Calculated properties

When fluorite-type CoSi2 (Fm-3m, No. 225) (at a pressure of 4.5 GPa) is calculated with PBE, the volume is 12.6 Å³ per atom. Experiment gives CoSi2 (Fm-3m) at ambient pressure a volume of 12.87 Å³/atom (diffraction).
We ran PBEsol on cubic WAl2 (Fm-3m, No. 225) (keeping the TaAl2 lattice) and found that its density of states within about 0.2 eV of the Fermi level is 1.208 states/eV per atom and its mean Fermi velocity is 3.436 10⁵ m/s.
When Zn2PCl (P3m1) (-3.6% biaxial strain in the (0001) plane, other dimensions held) is calculated with PBE+D3(BJ), the mean distance to the nearest neighbour is 2.298 Å, the shortest distance from Cl to its first shell of neighbours is 2.498 Å and the longest distance from Cl to its first shell of neighbours is 2.498 Å.
We ran PBEsol on Ta2S5 (C2/m) (at 2 GPa) (remark: doubtful) and found that its lattice constant c is 4.830 Å and its longest distance from Ta to its first shell of neighbours is 2.630 Å.